First-principles data

Compound, Space group, Case, Functional, Remark, Result, experimental value
InGaAs2, No. 166, -, DFT-r2SCAN, -, average volume per atom 20.9 Å³ per atom, -
Hf3SiO8, No. 38, -, DFT (LDA), doubtful, directionally averaged hole effective mass (harmonic mean) 2.323 m₀, -
V2O2Se, No. 109, P = 3 GPa, DFT (LDA), -, density of states within about 0.2 eV of the Fermi energy 0.844 states/eV per atom; spin polarization ratio near the Fermi energy 8.94 %; highest spin moment of any atom 0.737 μB, -
CuTaS3, No. 62, "uniaxial strain ∥ [001]: -2.25%, transverse dimensions constant", optB88-vdW, -, computed Eg^dir 0.433 eV, "CuTaS3 (Pnma): optical gap = 1.0 eV (roughly, at an unstated temperature, by diffuse reflectance, on a powder)"
Mg3SSeTe, No. 156, +1% strain applied along the [11-20] axis, CHGNet 0.3.0 (machine-learned potential), -, strain-induced change in total energy 0.173 meV atom⁻¹; applied uniaxial stress (σ > 0 for tension) 0.194 GPa, -
manganese arsenide (MnAs), No. 194, initial symmetry P63/mmc, PET-OMat-S (machine-learned potential), -, average volume per atom 15.8 Å³ per atom, MnAs (Pnma): volume = 16.73 Å³/atom (diffraction)
Ba2CuCrF8, Fmmm, +1.5% biaxial strain in the (100) plane, DFT-PBE, -, average volume per atom 17.7 Å³ per atom, -
Cu3AsSe3S, No. 160, -, PET-OMat-S (machine-learned potential), -, wavenumber of the lowest-lying optical phonon at the Brillouin zone centre (negative if imaginary) 69.50 cm⁻¹, -
In2GaAlAs4, Pmm2, +3.6% shear strain between [100] and [001], DFT-PBE, -, strain-induced change in total energy 4.238 meV atom⁻¹; tangential stress 1.430 GPa, -
defect chalcopyrite zinc gallium selenide, No. 82, -, PET-MAD-S 1.6 (machine-learned potential), -, average volume per atom 24.3 Å³ per atom, -
Cd2ZnS3, No. 119, -, PET-MAD-S 1.6 (machine-learned potential), -, average volume per atom 23.3 Å³ per atom, -
Ba2Ti2Se3Te3, No. 187, -, DFT-PBE, -, average volume per atom 29.7 Å³ per atom, -
TaRuRhCo, Pmmm, +3% uniaxial strain along [010], DFT-PBEsol, -, lattice parameter along the a axis 3.686 angstrom; b-axis lattice constant 3.883 angstrom; c-axis lattice parameter 3.790 angstrom; crystal density 13.59 g/cm³; mean nearest-neighbor separation 2.643 angstrom; minimum first-shell distance around Ta 2.643 angstrom, -
MnTe, P63/mmc, at 2 GPa, DFT-PBEsol, -, lattice parameter along the a axis 3.925 angstrom; c-axis lattice parameter 6.131 angstrom; crystal density 7.410 g/cm³; mean nearest-neighbor separation 2.736 angstrom; minimum first-shell distance around Mn 2.736 angstrom; d_max from Mn to its first coordination shell 3.065 angstrom, "MnTe (hexagonal, P63/mmc) at ambient pressure: density = 6 g/cm³ (298 K); MnTe (α, NiAs type, P63/mmc) at ambient pressure: a = 4.143 Å (293 K)"
Tl2ClBr, No. 99, -, rSCAN, doubtful: it includes the strain energy of another functional's geometry, heat of formation -1.09 eV per atom, -
nickel niobate (NiNb2O6), No. 2, in the unit cell of NiV2O6, DFT-HSE06, -, highest spin moment of any atom 1.633 μB, -